Comparing methods with experiment: volume

### Ag2Zn(SCN)4 (C2/c)
| source | value | notes |
|---|---|---|
| DFT (PBEsol) | 20.06 Å³/atom | calculated |
| r2SCAN meta-GGA | 20.23 Å³/atom | calculated |
| r2SCAN+rVV10 | 18.75 Å³/atom | calculated |
| experiment | 19.50 Å³/atom | 178 K, diffraction |

### tetragonal KO2
| source | value | notes |
|---|---|---|
| DFT (PBE) | 17.73 Å³/atom | calculated |
| experiment | 18.16 Å³/atom | diffraction |

### CsMoO2F3 (Imma)
| source | value | notes |
|---|---|---|
| DFT (PBE) | 19.8 Å³/atom | calculated |
| r2SCAN meta-GGA | 18.36 Å³/atom | calculated |
| HSE06 hybrid DFT | 19.19 Å³/atom | calculated |
| experiment | 17.89 Å³/atom | diffraction |

### CuNbO3F (P-1)
| source | value | notes |
|---|---|---|
| r2SCAN meta-GGA | 12.49 Å³/atom | calculated |
| r2SCAN+rVV10 | 11.36 Å³/atom | calculated |
| r2SCAN+U+rVV10 | 12.24 Å³/atom | calculated |
| experiment | 12.44 Å³/atom | diffraction |